{"formula": "Co2RhAl3", "sg": "P-3m1", "xc": "DFT-PBEsol", "crystal density [g/cm^3]": 6.992, "average distance from each atom to its closest neighbor [Å]": 2.458, "length of lattice vector a [Å]": 4.066, "lattice constant c [Å]": 5.004, "average bond length from Co to its 8 closest atoms [Å]": 2.487, "average bond length from Rh to its 8 closest atoms [Å]": 2.509}
{"formula": "LaYS₂", "sg": "P4/mmm, no. 123", "xc": "DFT-PBEsol", "crystal density [g/cm^3]": 5.383, "average distance from each atom to its closest neighbor [Å]": 2.822, "average bond length from La to its 6 closest atoms [Å]": 2.824, "average bond length from Y to its 6 closest atoms [Å]": 2.824}
{"formula": "AgTiS2", "sg": "P-3m1", "xc": "DFT-PBEsol", "crystal density [g/cm^3]": 5.466, "average distance from each atom to its closest neighbor [Å]": 2.512, "length of lattice vector a [Å]": 3.450, "lattice constant c [Å]": 6.479, "mean distance d_avg of the 6 nearest atoms from the Ag site [Å]": 2.691}
{"formula": "IrPt", "sg": "P6̄m2, no. 187", "xc": "DFT-PBEsol", "crystal density [g/cm^3]": 22.00, "average distance from each atom to its closest neighbor [Å]": 2.741, "length of lattice vector a [Å]": 2.741, "lattice constant c [Å]": 4.494, "mean distance d_avg of the 12 nearest atoms from the Pt site [Å]": 2.744}
{"formula": "fluorite CeO₂", "case": "under biaxial strain of -0.75% in the (001) plane", "xc": "DFT-r2SCAN", "crystal density [g/cm^3]": 7.196, "average distance from each atom to its closest neighbor [Å]": 2.345, "distance from oxygen to the closest atom in its first coordination shell [Å]": 2.345, "largest O–ligand distance in the first coordination shell [Å]": 2.345, "lattice strain perpendicular to the (001) planes [%]": 0.446, "lab value": "unstrained CeO2 (cubic, Fm-3m): density 7.28 g/cm³ (theoretical density)"}
{"formula": "hcp Ag", "case": "initial structure: hcp", "xc": "DFT-PBEsol", "crystal density [g/cm^3]": 10.72, "average distance from each atom to its closest neighbor [Å]": 2.869, "length of lattice vector a [Å]": 2.869, "lattice constant c [Å]": 4.687, "shortest distance between silver and a neighbouring atom [Å]": 2.869, "lab value": "a = 2.93, c = 4.79 Å (diffraction); Ag (phase not stated): density 10.5 g/cm³ (293 K, cubic)"}
{"formula": "AlWRuC", "sg": "P-6m2", "xc": "DFT-r2SCAN", "crystal density [g/cm^3]": 11.01, "average distance from each atom to its closest neighbor [Å]": 2.233, "length of lattice vector a [Å]": 2.919, "lattice constant c [Å]": 13.24, "mean distance d_avg of the 3 nearest atoms from the Al site [Å]": 2.073}
{"formula": "half-Heusler ScNiSb", "sg": "F4̄3m, no. 216", "case": "uniaxial [001] strain of -2.4%", "xc": "DFT-PBEsol", "crystal density [g/cm^3]": 6.898, "average distance from each atom to its closest neighbor [Å]": 2.603, "distance from antimony to the closest atom in its first coordination shell [Å]": 2.603, "largest Sb–ligand distance in the first coordination shell [Å]": 2.603, "avg. transverse strain εT [%]": 0.565}
{"formula": "cuprite Cu₂O", "case": "under biaxial strain of -0.5% in the (001) plane", "xc": "DFT-PBEsol", "crystal density [g/cm^3]": 6.276, "average distance from each atom to its closest neighbor [Å]": 1.832, "distance from oxygen to the closest atom in its first coordination shell [Å]": 1.832, "largest O–ligand distance in the first coordination shell [Å]": 1.832, "lattice strain perpendicular to the (001) planes [%]": 0.891, "lab value": "unstrained Cu2O (cuprite, Pn-3m): density 6.1 g/cm³ (specific gravity)"}
{"formula": "half-Heusler TiCoAs", "xc": "DFT-PBEsol", "crystal density [g/cm^3]": 7.107, "average distance from each atom to its closest neighbor [Å]": 2.398, "length of lattice vector a [Å]": 5.538, "mean distance d_avg of the 4 nearest atoms from the As site [Å]": 2.398}
{"formula": "zircon (ZrSiO₄)", "xc": "DFT-PBEsol", "crystal density [g/cm^3]": 4.644, "average distance from each atom to its closest neighbor [Å]": 1.715, "length of lattice vector a [Å]": 6.618, "lattice constant c [Å]": 5.986, "average bond length from Zr to its 8 closest atoms [Å]": 2.197, "lab value": "density 4.7 g/cm³ (zircon, mineral), a = 6.59, c = 5.94 Å (zircon)"}
{"formula": "fcc Ir", "sg": "Fm3̄m, no. 225", "case": "under biaxial strain of +3% in the (001) plane", "xc": "DFT-PBEsol", "crystal density [g/cm^3]": 21.94, "average distance from each atom to its closest neighbor [Å]": 2.718, "distance from iridium to the closest atom in its first coordination shell [Å]": 2.718, "largest Ir–ligand distance in the first coordination shell [Å]": 2.790, "lattice strain perpendicular to the (001) planes [%]": -2.358, "lab value": "unstrained Ir (Fm-3m): density 22.4 g/cm³ (298 K, rounded value)"}
{"formula": "Ta2CoNi", "sg": "Pmmm", "xc": "DFT-PBEsol", "crystal density [g/cm^3]": 14.48, "average distance from each atom to its closest neighbor [Å]": 2.658, "length of lattice vector a [Å]": 2.760, "lattice constant b [Å]": 3.633, "lattice constant c [Å]": 5.482, "mean distance d_avg of the 12 nearest atoms from the Ta site [Å]": 2.691}
{"formula": "LaCd₂Ge₂", "sg": "P3̄m1, no. 164", "xc": "DFT-PBEsol", "crystal density [g/cm^3]": 7.006, "average distance from each atom to its closest neighbor [Å]": 2.778, "length of lattice vector a [Å]": 4.448, "lattice constant c [Å]": 7.039, "mean distance d_avg of the 4 nearest atoms from the Cd site [Å]": 2.730}
{"formula": "MgPdBi", "sg": "F4̄3m, no. 216", "xc": "DFT-PBEsol", "crystal density [g/cm^3]": 8.486, "average distance from each atom to its closest neighbor [Å]": 2.784, "length of lattice vector a [Å]": 6.430, "mean distance d_avg of the 8 nearest atoms from the Pd site [Å]": 2.784}
{"formula": "MoGeSi", "sg": "I4mm, no. 107", "xc": "DFT-PBEsol", "crystal density [g/cm^3]": 7.755, "average distance from each atom to its closest neighbor [Å]": 2.616, "length of lattice vector a [Å]": 3.244, "lattice constant c [Å]": 8.006, "mean distance d_avg of the 10 nearest atoms from the Mo site [Å]": 2.651}